Task: estimate the HSE06 hybrid DFT result for Mg2HfIn [P4/mmm].
Answer: lowest optical phonon frequency at Γ (imaginary shown as negative) 116.7 cm⁻¹

Task: estimate the r2SCAN meta-GGA result for Li2Si3O7 [Pbcm] (uniaxial [100] strain of +1.6%).
Answer: elastic strain energy 0.835 meV per atom and uniaxial normal stress (compression negative) 1.404 GPa

Q: What does PET-OMat-S (machine-learned potential) give for LaRuVSi2 [I-4m2]?
A: The lowest optical phonon frequency at Γ (imaginary shown as negative) is 81.19 cm⁻¹.

Task: estimate the GGA-PBEsol result for Fe3Al [I4/mmm] (FM state).
Answer: E_form -0.2 eV per atom
Measurements on Fe3Al (Fm-3m) find a formation enthalpy of -78 kJ/mol, or -0.202 eV/atom (assessed experimental data).

Q: What does DFT-LDA give for Sr2CoPd3Al4 [P-4m2]?
A: The electronic density of states near the Fermi level (within about 0.2 eV) is 0.638 states/eV per atom and the maximum site-projected spin moment is 0.000 Bohr magnetons.

Q: What does WC give for Hf2S [P63/mmc] (uniaxial [1-100] strain of -1.6%) (remark: doubtful)?
A: The electronic density of states near the Fermi level (within about 0.2 eV) is 0.515 states/eV per atom.

Task: estimate the r2SCAN meta-GGA result for Pt2Al3 [P-3m1] (uniaxial [0001] strain of +1.2%) (remark: without LO-TO splitting).
Answer: highest optical phonon frequency at Γ 348 cm⁻¹

Task: estimate the PBE0 result for Pb3SnSe4 [C2/m].
Answer: calculated bandgap 0.9 eV

Q: What does PET-OMat-S (machine-learned potential) give for Sr3CuTiO6 [C2/c] (remark: without LO-TO splitting)?
A: The highest optical phonon frequency at Γ is 622 cm⁻¹.

Task: estimate the GGA-PBEsol result for MnAu4CuGa2 [P4/mmm] (remark: not the ground state).
Answer: mean atomic volume 15 Å3/atom

Task: estimate the GGA-PBEsol result for NbNi7 [P-6m2].
Answer: bulk modulus 231 GPa

Q: What does MS2 give for HfTi3WC5 [R3m]?
A: The electronic density of states near the Fermi level (within about 0.2 eV) is 0.219 states/eV per atom.

Q: What does Stillinger-Weber (force field) give for Cd2STe [R3m]?
A: The mean atomic volume is 29 Å3/atom.

Task: estimate the GGA-PBEsol result for LaCuAg3Si2 [Amm2] (-1.5% (001) biaxial strain) (remark: doubtful).
Answer: elastic strain energy 2.976 meV per atom

Task: estimate the r2SCAN+D3(BJ) result for 1T-ZrS2 [P-3m1].
Answer: stiffness matrix element C33 38.64 GPa, stiffness matrix element C44 10.18 GPa and Hill-averaged Poisson ratio 0.222

Task: estimate the GGA-PBEsol result for KH2PO3S [Cm] (+3% biaxial strain in the (001) plane, other dimensions held) (remark: without LO-TO splitting).
Answer: highest optical phonon frequency at Γ 2473 cm⁻¹

Q: What does PET-MAD-S 1.6 (machine-learned potential) give for TaTi4W5 [P4/mmm]?
A: The lowest optical phonon frequency at Γ (imaginary shown as negative) is 38.08 cm⁻¹.

Task: estimate the r2SCAN meta-GGA result for Ag6Si2O7 [P2/c] (-1.5% uniaxial strain along [010]).
Answer: median optical excitation energy 5.886 eV, elastic strain energy 0.640 meV per atom and uniaxial normal stress (compression negative) -0.953 GPa

Q: What does r2SCAN meta-GGA give for K3Zn2F7 [I4/mmm]?
A: The calculated minimum vertical band gap is 6.268 eV.

Q: What does rVV10 give for C4H9P7 [P21/m]?
A: The mh* (harmonic average over directions) is 1.559 m₀.

Q: What does r2SCAN meta-GGA give for Al3Te2Se2 [C2/m] (on the lattice of Sc3Te2Se2)?
A: The bulk modulus is 30 GPa.

Q: What does DFT-LDA give for NpMn2Ge2 [I4/mmm] (remark: not the ground state)?
A: The electronic density of states near the Fermi level (within about 0.2 eV) is 2.028 states/eV per atom, the spin polarization near EF is 73.93 % and the maximum site-projected spin moment is 3.249 Bohr magnetons.

Q: What does HSE06 hybrid DFT give for CrIr7 [Fm-3m] (+3% (111) biaxial strain)?
A: The mean atomic volume is 15 Å3/atom.

Q: What does HSE06 hybrid DFT give for CoRhCl6 [R-3]?
A: The calculated bandgap is 0.0 eV.